DFT results

RhPtAl<sub>2</sub> (space group Pmmm) by DFT-PBEsol => compression modulus 208 GPa
FePt<sub>3</sub>B<sub>2</sub> (space group Fmm2) by DFT (r2SCAN) => V/N 11.7 Å3/atom
V<sub>2</sub>TaSn (space group Cmcm) by PBEsol+DMFT => calculated energy band gap 0.00 eV
GeSe<sub>2</sub>O<sub>6</sub> (space group P2<sub>1</sub>/c) by hybrid DFT (HSE06) => calculated lowest direct bandgap 5.853 eV [experimental value: band gap 5.27 eV (powder, optical diffuse reflectance)]